* AgSi2As3 (Cc, No. 9): PET-OMat-S (machine-learned potential) min. optical phonon freq. at Γ (imag. as negative) 36.92 1/cm
* Sc2Ga4AlInO12 (C2): r2SCAN calculated lowest direct band-gap energy E_dir 3.472 eV
* calcium ruthenium carbide CaRuC (P4/nmm, No. 129), at p = 4.5 GPa: AM05 density of states N(E) averaged over approximately EF ± 0.2 eV 0.516 states/eV per atom
* C6H5AsO3 (P21/m), at 1 GPa: rVV10 mean atomic volume 10.2 Å³/atom
* intermetallic SrPdIn (Pnma, No. 62): HSE06 ΔHf -0.76 eV per atom
* ordered Ga0.25Al0.75P0.5Sb0.5 (Amm2, No. 38), under uniaxial strain of -3% in the [001] direction: r2SCAN me* 0.20 m₀
* hexagonal La2O3 (P-3m1), +2% uniaxial strain along [11-20]: PET-OMat-S (machine-learned potential) mean atomic volume 16.6 Å³/atom; vs observed: unstrained La2O3 (Ia-3): volume 18.62 Å³/atom (diffraction)
* cobalt lithium silicide Co2LiSi (Fm-3m, No. 225), keeping the Co2FeSi lattice: LDA net spin moment 0.00 Bohr magnetons per atom
* intermetallic Sr5Ga5Pb (P-6m2, No. 187): WC (remark: doubtful: it includes the strain energy of another functional's geometry) ΔHf -0.50 eV per atom
* intermetallic Rh8Cu (I4/mmm, No. 139), at p = 4 GPa: r2SCAN a 7.998 Å, c lattice constant 3.776 Å, theoretical density 12.19 g/cm³, average nearest-neighbor distance ⟨dNN⟩ 2.657 Å, minimum first-shell distance around Rh 2.654 Å, maximum first-shell bond length around rhodium 2.680 Å
* uranium cobalt silicide U2Co3Si (P63/mmc, No. 194), ε_biax = +3.6% in the (0001) plane, all other strains zero: BEEF-vdW net spin moment 0.38 Bohr magnetons per atom
* 15R-zinc sulphide, uniaxial strain ∥ [0001]: +1.5%, transverse dimensions constant: PET-OMat-S (machine-learned potential) strain energy per atom 1.914 meV per atom, axial stress under uniaxial loading (tensile positive) 1.984 GPa
* intermetallic Mo2Al3 (I4/mmm, No. 139), biaxially strained by +1.2% in the (001) plane: PET-MAD-S 1.6 (machine-learned potential) strain energy per atom 3.779 meV per atom, mean in-plane normal stress in the tension-positive convention 3.267 GPa
* Sr2Pd2TeSeO12 (C2, No. 5): r2SCAN+rVV10 ΔHf -1.46 eV per atom
* C4H20Cl6Ir2O6 (P-1, No. 2), at p = 4 GPa: HSE06+D3 calculated lowest direct band-gap energy E_dir 3.855 eV
* nevskite (BiSe) (P-3m1), +0.75% uniaxial strain along [1-100]: GFN1-xTB (tight binding) mean atomic volume 26.7 Å³/atom; vs observed: unstrained BiSe (Fm-3m): volume 26.87 Å³/atom (diffraction)